DFT results

Compound; Case; measured; Functional; Magnetic moment [Bohr magnetons per atom]
L10 CoPt; -2.4% uniaxial strain along [110]; unstrained CoPt (P4/mmm): net moment 1.2 μB/atom; r2SCAN meta-GGA; 1.23